Crystal; Space group; Theory; Atomic volume [A^3/atom]; measured
SrMn2P2; No. 69; PBEsol; 16.4; -
ordered Sn0.25Si0.75; No. 187; r2SCAN; 23.5; -
CoB; No. 62; r2SCAN+rVV10; 7.5; volume 7.86 Å³/atom (diffraction)
KInS2; No. 160; SCAN; 23.9; KInS2 (C2/c): volume 27.91 Å³/atom (diffraction)